First-principles data

Crystal	Symmetry	System	Functional	Result	experimental value
cubic MnO	I4̄3d	-	r2SCAN+U	formation energy per atom -1.86 eV per atom	MnO (Fm-3m): formation enthalpy = -385.2 kJ/mol (powder, tabulated thermochemical value)
Ca3Ge2O4Te3	R3m	-	DD-r2SCANH with spin-orbit coupling	difference between the lowest direct and fundamental band gaps (E_dir − E_g) in DD-r2SCANH 0.02 eV	-
tetragonal Be₂BaN₂	I4/mcm	-	HSE06	formation energy per atom -1.03 eV per atom	-
tetragonal Ni₂YB₂	I4/mmm	-	r2SCAN	maximum local moment m_max 0.27 μB; saturation magnetic polarisation J_s 0.14 T; absolute spin polarisation at the Fermi level 14 %; FM stabilisation energy against the most favourable competing order 1 meV per magnetic atom	-
rhombohedral Ni₁₂YB₆	R3̄m	-	PBE	net spin moment 0.00 μB/atom	-
ZrFe6Sn6	P6/mmm	-	r2SCAN	calculated band-gap energy 0.00 eV	-
orthorhombic Mn₁₆O₃₁	Fmm2	-	r2SCAN+U	bulk modulus B 228 GPa	-
cubic CuAg₂NaF₆	Fm3̄m	-	r2SCAN	mean atomic volume 12.8 Å^3/atom	-
monoclinic FeInO₄H₂	Cc	-	r2SCAN	calculated density 5.34 g/cm3; E_compound − E_competing phases 40 meV/atom; cohesive energy per atom 4.37 eV per atom	-
tetragonal GaRhMn₆	P4/mmm	-	r2SCAN	maximum local moment m_max 3.83 μB; saturation magnetic polarisation J_s 0.79 T; absolute spin polarisation at the Fermi level 9 %; FM stabilisation energy against the most favourable competing order -247 meV per magnetic atom	-
cubic AuRb₃CsCl₃	Pm3̄m	-	r2SCAN+rVV10	mean atomic volume 38.1 Å^3/atom	-
rhombohedral VNiCl₆	R3̄	-	r2SCAN+U	calculated density 3.21 g/cm3; E_compound − E_competing phases 105 meV/atom	-
tetragonal Au₂TlRbI₄	I422	-	r2SCAN+rVV10	mean atomic volume 38.0 Å^3/atom	-
rhombohedral In₂MgSe₄	R3̄m	-	HSE06	mean atomic volume 28.8 Å^3/atom	-
Li2HgSI2	Cmc21	-	HSE06	calculated minimum direct band gap 4.02 eV	-
Ni2MnSe3	P63/mcm	-	r2SCAN+rVV10	mean atomic volume 17.1 Å^3/atom	-
triclinic Ba₃GeSi₂O₉	P1	-	r2SCAN	bulk modulus B 63 GPa	-
GdScWO6	P-31c	-	r2SCAN+U	calculated band-gap energy 3.82 eV	-
monoclinic Ba₂SiO₆C	P2₁	-	r2SCAN	formation energy per atom -2.82 eV per atom	-
BaCa2Si3O9	P-1	-	r2SCAN	calculated band-gap energy 5.49 eV	-
tetragonal MnGeIrO₆	P4̄2₁m	-	r2SCAN	calculated band-gap energy 0.33 eV	-
orthorhombic Zr₂Si	Pnma	no spin	r2SCAN	formation energy per atom -0.70 eV per atom	Zr2Si (CuAl2 type, I4/mcm): formation enthalpy = -50 kcal/mol (298 K)
KMnFeAs2	I-4m2	-	r2SCAN	maximum local moment m_max 3.58 μB; saturation magnetic polarisation J_s 0.00 T; absolute spin polarisation at the Fermi level 70 %; FM stabilisation energy against the most favourable competing order -374 meV per magnetic atom	-
Cs3RbPb4	Cc	-	r2SCAN	net spin moment 0.00 μB/atom	-